{"formula": "Zn2HgS2Te", "sg": "P3m1, #156", "xc": "Stillinger-Weber (force field)", "volume [Å³/atom]": 24.5}
{"formula": "AuCu3-type In3Y", "case": "on the lattice of YSn3", "xc": "r2SCAN meta-GGA", "Poisson's ratio (Hill average)": 0.295, "longitudinal speed of sound in a polycrystal [km/s]": 3.333, "transverse speed of sound in a polycrystal [km/s]": 1.797, "elastic Debye temperature [K]": 201.8}
{"formula": "InPt5P", "sg": "P4/mmm, #123", "xc": "PET-OMAD-S (machine-learned potential)", "volume [Å³/atom]": 15.5}
{"formula": "HfRuPdSi2", "sg": "I-4m2", "case": "on the lattice of HfRuNiSi2", "xc": "DFT (PBEsol)", "density of states within about 0.2 eV of the Fermi level [states/eV per atom]": 0.357, "Drude plasma energy (mean over directions) [eV]": 5.353, "Drude plasma energy (in the basal plane) [eV]": 4.586, "Drude plasma energy (along c) [eV]": 6.626, "resistivity times mean free path, ρλ (mean over directions) [10⁻¹⁶ Ω m²]": 11.60, "resistivity times mean free path, ρλ (in the basal plane) [10⁻¹⁶ Ω m²]": 14.93}
{"formula": "rock-salt strontia", "measured": "bulk modulus = 89.26 GPa (rock salt, single crystal, 298 K, isothermal, ultrasonic pulse)", "xc": "DFT (PBEsol)", "bulk modulus [GPa]": 94}
{"formula": "GaCaGeH", "sg": "P3m1, #156", "xc": "PET-OMAD-S (machine-learned potential)", "bulk modulus [GPa]": 54}
{"formula": "AlGaN2", "sg": "P3m1, #156", "case": "+1% biaxial strain in the (0001) plane", "xc": "PET-OMAD-S (machine-learned potential)", "volume [Å³/atom]": 11.1}
{"formula": "zinc-blende BeSe", "sg": "F-43m", "case": "at 10 GPa", "measured": "BeSe (F-43m) at ambient pressure: band gap = 4.2 eV", "xc": "HSE06 hybrid DFT", "theoretical band gap [eV]": 3.23}
{"formula": "CaRu2P2", "sg": "I4/mmm", "measured": "a = 4.044, c = 9.834 Å (powder X-ray diffraction)", "xc": "DFT (PBEsol)", "density [g/cm³]": 6.454, "mean distance to the nearest neighbour [Å]": 2.479, "lattice constant a [Å]": 4.030, "lattice constant c [Å]": 9.636, "mean distance from the Ca site to its 16 nearest neighbours [Å]": 3.129}
{"formula": "zinc-blende ZnS", "sg": "F-43m", "measured": "shear modulus = 31.2 GPa (β), Young's modulus = 74 GPa (polycrystal, standard CVD), C11 = 104.6 GPa (cubic, 293 K), C12 = 65.3 GPa (single crystal, 300 K), C44 = 45.1 GPa (cubic, single crystal, 302 K)", "xc": "DFT (PBEsol)", "shear modulus (Hill average) [GPa]": 34.55, "Young's modulus (Hill average) [GPa]": 90.60, "elastic constant C11 [GPa]": 107.9, "elastic constant C12 [GPa]": 66.09, "elastic constant C44 [GPa]": 48.40}
{"formula": "BiNaTe2", "sg": "R-3m, #166", "xc": "DFT-LDA", "energy of formation [eV/atom]": -0.52}
{"formula": "Nb2VCN2", "sg": "P-6m2, #187", "case": "on the lattice of TaNb2CN2", "xc": "r2SCAN meta-GGA", "density of states within about 0.2 eV of the Fermi level [states/eV per atom]": 0.466, "Drude plasma energy (mean over directions) [eV]": 3.571, "Drude plasma energy (in the basal plane) [eV]": 4.247, "resistivity times mean free path, ρλ (mean over directions) [10⁻¹⁶ Ω m²]": 15.63, "resistivity times mean free path, ρλ (in the basal plane) [10⁻¹⁶ Ω m²]": 11.01, "resistivity times mean free path, ρλ (along c) [10⁻¹⁶ Ω m²]": 96.81}
{"formula": "RbKMg2F6", "sg": "Fm-3m", "xc": "r2SCAN meta-GGA", "remark": "doubtful", "hole mass (harmonic mean over directions) [m_e]": 2.539}
{"formula": "RuWHfC", "sg": "P-6m2, #187", "case": "on the lattice of HfWAlC", "xc": "DFT (PBEsol)", "theoretical band gap [eV]": 0.00}
{"formula": "CaPd2Ge2", "sg": "I4/mmm", "xc": "MACE-MPA-0 (machine-learned potential)", "volume [Å³/atom]": 19.2}
{"formula": "tantalum monocarbide (TaC)", "sg": "P-62m, #189", "case": "on the lattice of TaN", "xc": "MS2", "density of states within about 0.2 eV of the Fermi level [states/eV per atom]": 0.630}
{"formula": "fluorite-type Sn2Pt", "xc": "DFT (PBEsol)", "phonon-limited resistivity at 300 K [μΩ cm]": 11.5}
{"formula": "antifluorite sodium telluride", "xc": "r2SCAN meta-GGA", "remark": "without LO-TO splitting", "top optical phonon [cm-1]": 156}
{"formula": "Al4PAs3", "sg": "I-42m, #121", "xc": "PET-OMAD-S (machine-learned potential)", "bulk modulus [GPa]": 71}
{"formula": "GaAl3N4", "sg": "P-4m2, #115", "xc": "DFT (PBEsol)", "volume [Å³/atom]": 10.7}
{"formula": "ZnHgS2", "sg": "R3m, #160", "xc": "HSE06@PBE", "theoretical band gap [eV]": 1.42}
{"formula": "zinc-blende GaSb", "sg": "F-43m", "case": "+2% biaxial strain in the (110) plane", "measured": "unstrained GaSb (F-43m): bulk modulus = 56.35 GPa (298 K, ultrasonic wave velocities)", "xc": "DFT (PBEsol)", "bulk modulus [GPa]": 45}
{"formula": "MoVHfC2", "sg": "R3m, #160", "xc": "DFT (PBEsol)", "phonon-limited resistivity at 300 K [μΩ cm]": 22.3}
{"formula": "chalcopyrite silver gallium telluride", "measured": "longitudinal speed of sound = 2.99 km/s, Debye temperature = 212 K (chalcopyrite)", "xc": "DFT (PBEsol)", "elastic constant C33 [GPa]": 61.98, "elastic constant C44 [GPa]": 24.37, "Poisson's ratio (Hill average)": 0.336, "longitudinal speed of sound in a polycrystal [km/s]": 3.489, "transverse speed of sound in a polycrystal [km/s]": 1.734, "elastic Debye temperature [K]": 186.8}